DFT results

According to r²SCAN+rVV10, the (001) surface plane of Cu2Ga2Te3Se (C2) has a surface energy of 0.58 J m-2.

According to DFT-HSE06, LiAlTiO4 (Imma) (temperature: 300) has a lattice thermal conductivity along the c axis at 300 K (BTE, HSE06) of 4.23 W/m·K.

According to rev-vdW-DF2, Ba4HgO (Cmcm) has a formation energy of -1.07 eV atom⁻¹.

At the DFT-r2SCAN level, the (111) surface plane of Sr2CuSi3 (Fmmm) shows a WF of 3.04 eV.

According to Slack's formula on r²SCAN+U's elastic constants, MgNiP4O12 (C2/c) has a lattice thermal conductivity estimated with the Slack equation at 300 K of 4.25 W/m·K.

According to DFT-r2SCAN, the (001) surface plane of TiV3 (P4/nmm) has a surface energy of 1.64 J m-2.

At the DFT-r2SCAN level, Au2AsP2 (C2/m) shows a magnetic moment of 0.00 μ_B/atom.

At the DFT-r2SCAN level, Cu2MgSnSe4 (I-42m) (temperature: 300) shows a lattice thermal conductivity along the most conductive direction at 300 K (BTE, r2SCAN) of 5.15 W/m·K, an average lattice thermal conductivity κL at 300 K without isotope scattering (Boltzmann transport equation, r2SCAN) of 4.96 W/m·K, a four-phonon contribution to the total scattering rate of heat-carrying phonons at 300 K (BTE, r2SCAN) of 20.0 %, a r2SCAN BTE mean free path Λ50 at 50% thermal conductivity accumulation at 300 K of 177.7 nm, a r2SCAN-BTE κl ∥ a at 300 K of 5.15 W/m·K and a b-axis lattice thermal conductivity at 300 K from the Boltzmann transport equation with r2SCAN of 5.15 W/m·K.

According to DFT-r2SCAN, HfCrB4 (Cmmm) has a V/N of 8.9 Å3/atom.

According to DFT-r2SCAN, Au2S (Pn-3m) has a K0 of 78 GPa. In experiments on it, the bulk modulus is 18.6 GPa (cubic cuprite-type, powder, 300 K, diamond-anvil cell synchrotron XRD).

At the Meep, on r²SCAN level, hcp Sc shows an extinction ratio of the wire grid at 365 nm of 18.1 dB and a WGP transmission T (λ = 365 nm) of 62 %.

At the DFT-r2SCAN level, TiW8 (I4/mmm) shows a color coordinate difference a* − b* of 0.7.

According to r²SCAN, with independent particles, CoRu (Pmma) has a film k at 193 nm of 2.22, an optical constant n of the film at a wavelength of 193 nm of 0.92 and a thickness for OD 3 at 193 nm of 51 nm.

At the HSE06, with r²SCAN's spin-orbit correction level, NaTl3Th2Te6 (C2/m) shows a calculated photodiode band gap of 1.48 eV.

According to DFT-r2SCAN, the (11-1) surface of GeSi2S6 (C2/c) has a VBM depth below vacuum of 6.30 eV.

At the DFT-r2SCAN level, SmZnPO (R-3m) shows a density of 6.32 g/cm3 and a ΔE vs. competing phases of -79 meV atom⁻¹.

At the DFT-r2SCAN level, Sr4Os6O19 (I23) shows a formation energy of -1.81 eV atom⁻¹.

According to r²SCAN+rVV10, NaLuTe2 (R-3m) has a K0 of 36 GPa.

According to DFT-r2SCAN, the (11-24) surface plane of GdZnGa (P63/mmc) has a surface energy of 1.26 J m-2.

According to evGW0 from r²SCAN, HgIn4As4Se (R3m) has a minimum vertical QP gap in eigenvalue-only self-consistent GW with fixed W (evGW0) of 0.36 eV.

At the r²SCANh level, GaAsO4 (C2221) shows a calculated minimum direct energy gap of 5.22 eV, a calculated Eg (with SOC) of 5.22 eV, a density of 3.88 g/cm3 and a ΔE vs. competing phases of 13 meV atom⁻¹. Experimentally, GaAsO4 (hexagonal, P3121) has a density of 4.2 g/cm³.

At the DFT-r2SCAN level, the (061) surface plane of Gd2Ni2In (Cmmm) shows a surface energy of 1.22 J m-2.

At the DFT-r2SCAN level, the (10-10) surface of Sc3IrZn2 (P-3m1) shows a WF of 3.58 eV.

At the G0W0@r²SCAN level, KTlBr4 (Pnna) shows an onset energy of fast electron-initiated impact ionization (G0W0) of 10.32 eV, a calculated G0W0 band gap used for the impact ionization rates of 4.46 eV and a one-shot GW lifetime of electrons 15 eV above the bottom of the conduction band of 1.59 fs.